Computed values

GGA-PBEsol gives B3P2N [Imm2] a Vickers hardness predicted by an empirical model of 28.68 GPa, a polycrystalline P-wave velocity of 12.09 km s⁻¹, a transverse elastic wave velocity in the polycrystal of 7.762 km s⁻¹ and a Debye temperature Θ_D from the average sound velocity of 1198 K. PET-OMAD-S (machine-learned potential) predicts that cubic BP has a Vickers hardness predicted by an empirical model of 20.15 GPa, a polycrystalline P-wave velocity of 10.59 km s⁻¹, a transverse elastic wave velocity in the polycrystal of 6.662 km s⁻¹ and a Debye temperature Θ_D from the average sound velocity of 966.3 K. When it is measured, the Vickers hardness is 33 GPa (indentation) and the Debye temperature is 950 K (calorimetric, T→0 limit from published cryogenic heat capacities). GFN1-xTB (tight binding) gives B2PN [Cm] a Vickers hardness predicted by an empirical model of 27.09 GPa, a polycrystalline P-wave velocity of 12.30 km s⁻¹, a transverse elastic wave velocity in the polycrystal of 7.595 km s⁻¹ and a Debye temperature Θ_D from the average sound velocity of 1204 K. PET-OMAD-S (machine-learned potential) predicts that zinc-blende AlAs [No. 216] has a Vickers hardness predicted by an empirical model of 5.518 GPa, a polycrystalline P-wave velocity of 5.607 km s⁻¹, a transverse elastic wave velocity in the polycrystal of 3.145 km s⁻¹ and a Debye temperature Θ_D from the average sound velocity of 366.9 K. Measurements on it find a Vickers hardness of 5 GPa (zincblende), a longitudinal speed of sound of 5.7 km/s (approximate, derived from GaAs/AlAs superlattice line frequencies with elastic model, along growth axis, Raman folded acoustic phonons) and a Debye temperature of 417 K (cubic, 300 K). GGA-PBEsol gives Al3InSb4 [P-43m] a Vickers hardness predicted by an empirical model of 3.977 GPa, a polycrystalline P-wave velocity of 4.308 km s⁻¹, a transverse elastic wave velocity in the polycrystal of 2.382 km s⁻¹ and a Debye temperature Θ_D from the average sound velocity of 252.8 K. GGA-PBEsol predicts that Ga3BP4 [P-43m] has a Vickers hardness predicted by an empirical model of 9.779 GPa, a polycrystalline P-wave velocity of 6.780 km s⁻¹, a transverse elastic wave velocity in the polycrystal of 4.004 km s⁻¹ and a Debye temperature Θ_D from the average sound velocity of 507.1 K.